Calculated properties

compound, space group, case, lab value, method, remark, result
TaW7, "C2/m, monoclinic", -, -, AM05, -, electronic DOS in a window of about ±0.2 eV centered on the Fermi energy 0.382 states/eV per atom
Nb3VSe10, "Pm, monoclinic", "(001) biaxial strain, ε∥ = +2%, ε⊥ = 0", -, BEEF-vdW, doubtful: the gap is so narrow that the bands may be crossed or inverted, calculated Eg 0.13 eV
Mg3BN3, "P4/mmm, tetragonal", "(100) biaxial strain, ε∥ = +1.5%, ε⊥ = 0", -, SOGGA11, without LO-TO splitting, highest phonon wavenumber at q = 0 (without LO–TO splitting) 1722 cm-1
MoIr2Co, Amm2, -, -, PBEsol, -, longitudinal wave speed cL in a polycrystal 5.844 km s⁻¹; polycrystalline transverse sound velocity 3.256 km s⁻¹; θD from elastic constants 455.2 K
PdO2F5, "P1, triclinic", +1.2% [001] uniaxial strain, -, r²SCAN+D3(BJ), -, largest F–ligand distance in the first coordination shell 2.116 angstrom; average lateral strain -0.461 %
Li7SbO6, R3, -, -, PBE0, -, calculated Eg 6.41 eV
Sn2NbPbO6, "P4mm, tetragonal", -, -, r2SCAN, -, volume per atom 14.6 A^3/atom
CsTlTcFCl5, "P4mm, tetragonal", -, -, r2SCAN, -, calculated Eg 0.00 eV
CdNi2Br6, P-31m, -, -, r²SCAN+rVV10, -, volume per atom 25.3 A^3/atom
C4H5BrN2O, "P-1, triclinic", pressure: 4 GPa, "C4H5BrN2O (P-1) at ambient pressure: volume 11.53 Å³/atom (293 K, diffraction)", PET-MAD-S 1.6+D3(BJ) (machine-learned potential), -, volume per atom 8.9 A^3/atom
MnPd5Bi, P4/mmm, spins up-up-down, -, PBEsol, -, net magnetization 0.20 μB/atom
scheelite-type CaMoO4, I41/a, -, -, r2SCAN, -, electron effective mass m* 2.78 m₀
FePt4Zn, "P4/mmm, tetragonal", ε_biax = -1.5% in the (001) plane, -, PBEsol, -, net magnetization 0.58 μB/atom
Pt5CuP, "P4/mmm, tetragonal", -1.2% [100] uniaxial strain, -, r2SCAN, -, volume per atom 14.8 A^3/atom
ordered PbS0.25Se0.5Te0.25, "C2/m, monoclinic", ε_biax = -1.5% in the (001) plane, -, r2SCAN, -, largest S–ligand distance in the first coordination shell 3.053 angstrom; strain component in the direction normal to (001) 1.200 %
MgGeP2, I-42d, +2% biaxial strain in the (001) plane, -, HSE06, -, strain component in the direction normal to (001) -2.768 %
chalcopyrite AgAlTe2, -, -, band gap 2.2 eV (chalcopyrite), HSEsol, -, calculated Eg 1.97 eV
Co4Ga3Ge, P4/mmm, at 10 GPa, -, r2SCAN, -, net magnetization 0.26 μB/atom
BaGa2B2O7, Cmcm, -4.5% biaxial strain in the (001) plane, -, HSE06, -, "calculated direct gap Eg,dir 6.131 eV; E_strained − E_unstrained 38.04 meV atom⁻¹; average in-plane stress (σxx + σyy)/2 (tensile > 0) -11.05 GPa"
Pb2SnZnS4, "P4/mmm, tetragonal", -, -, WC, doubtful: it includes the strain energy of another functional's geometry, E_form -0.43 eV/atom
Au5Ni4, "C2/m, monoclinic", -, -, mBEEF, -, electronic DOS in a window of about ±0.2 eV centered on the Fermi energy 0.824 states/eV per atom; maximum local spin moment 0.682 Bohr magnetons
TiNBr, "R-3m, rhombohedral", ε_biax = +0.75% in the (0001) plane, -, HSE06+D3(BJ), -, calculated Eg 1.46 eV
ordered Cd0.75Zn0.25S0.75Se0.25, "P4/mmm, tetragonal", -, -, HSEsol, -, calculated Eg 0.00 eV
SnTe2, "Pa-3, cubic", relaxed from the Pbca structure, -, LDA, doubtful, electronic DOS in a window of about ±0.4 eV centered on the Fermi energy 0.551 states/eV per atom
Ba3SiAlSn2, "Imm2, orthorhombic", at the lattice parameters of Ba3GaAlSn2, -, r2SCAN, -, electronic DOS in a window of about ±0.2 eV centered on the Fermi energy 0.483 states/eV per atom; G_VRH 21.40 GPa; polycrystalline Young's modulus (Hill) 52.03 GPa; Hill-averaged Poisson ratio 0.215; longitudinal wave speed cL in a polycrystal 3.542 km s⁻¹; polycrystalline transverse sound velocity 2.134 km s⁻¹
Zr2Sc4FeAs2, "Amm2, orthorhombic", -, -, SevenNet-0 (machine-learned potential), doubtful: it relaxed to a cell whose proportions differ from the given one's by over 8%, compression modulus 96 GPa
Ti2Rh, "I4/mmm, tetragonal", pressure: 10 GPa, -, LDA, -, electronic DOS in a window of about ±0.2 eV centered on the Fermi energy 0.412 states/eV per atom; mean Fermi speed 4.841 10⁵ m/s
AgScS2, "P3m1, trigonal", -, -, LDA, -, calculated Eg 1.36 eV
Cs2SCl4Br2, "I4/mmm, tetragonal", -, -, HSE06, -, electron effective mass m* 0.65 m₀
Hf4ZnIn3, "I4/mmm, tetragonal", -, -, PET-OMat-S (machine-learned potential), -, c44 74.00 GPa; Hill-averaged Poisson ratio 0.300; longitudinal wave speed cL in a polycrystal 3.783 km s⁻¹; polycrystalline transverse sound velocity 2.022 km s⁻¹; θD from elastic constants 244.5 K
CsCaClBr2, "Cmcm, orthorhombic", -, -, PBEsol, -, polycrystalline transverse sound velocity 1.643 km s⁻¹; θD from elastic constants 169.6 K
NaCuSe, "Cmme, orthorhombic", ε_biax = +1% in the (001) plane, -, HSE06+BSE, -, reflectivity at 589 nm 19.55 %; index of refraction n for 589 nm light 2.585